{"formula": "Hf5ZrC2P2", "sg": "Amm2", "case": "-1.5% biaxial strain in the (100) plane", "xc": "PET-OMat-S (machine-learned potential)", "volume [Å³ per atom]": 15.8}
{"formula": "InAl₄NAs₄", "sg": "No. 44", "xc": "GGA-PBEsol", "volume [Å³ per atom]": 20.9}
{"formula": "C₂₀H₂₀AsF₆O₄S₁₂", "sg": "No. 2", "case": "P = 2 GPa", "xc": "r2SCAN+D3(BJ)", "volume [Å³ per atom]": 10.6, "measured": "C20H20AsF6O4S12 (P-1) at ambient pressure: volume = 12.47 Å³/atom (293 K, diffraction)"}
{"formula": "Cd₄ZnSe₃STe", "sg": "No. 5", "case": "ordered Imm2 structure with 40% unlike-atom pairs", "xc": "r²SCAN", "volume [Å³ per atom]": 28.0}
{"formula": "mercuric telluride (HgTe)", "sg": "No. 136", "xc": "r²SCAN", "volume [Å³ per atom]": 37.6, "measured": "HgTe (F-43m): volume = 33.70 Å³/atom (diffraction)"}
{"formula": "Mg2SnS4", "sg": "P-3m1", "xc": "GGA-PBEsol", "volume [Å³ per atom]": 21.5}
{"formula": "Ti₂RuC", "sg": "No. 194", "xc": "r²SCAN", "volume [Å³ per atom]": 12.6}
{"formula": "W₂MnPd₉", "sg": "No. 123", "xc": "GGA-PBEsol", "volume [Å³ per atom]": 14.6}